{"compound": "D022 titanium trialuminide", "space_group": "I4/mmm", "system": "+1.5% (001) biaxial strain, out-of-plane dimension fixed", "method": "PBEsol", "resistivity at 300 K [μΩ cm]": 11.6, "experiment": "TiAl3 (I4/mmm): resistivity 20 μΩ cm (film, approximate value)"}
{"compound": "hcp cadmium metal", "space_group": "P63/mmc", "system": "(10-10) plane strained biaxially by -0.75%", "method": "PBEsol", "resistivity at 300 K [μΩ cm]": 7.4, "experiment": "unstrained Cd (P63/mmc): resistivity 6.83 μΩ cm (273 K)"}
{"compound": "Au2CuAl", "space_group": "I-4m2", "method": "PBEsol", "resistivity at 300 K [μΩ cm]": 10.9}
{"compound": "fcc copper", "system": "at p = 8 GPa", "method": "r2SCAN", "resistivity at 300 K [μΩ cm]": 1.5, "experiment": "Cu (Fm-3m) at ambient pressure: resistivity 1.678 μΩ cm (polycrystal, 293 K, handbook value)"}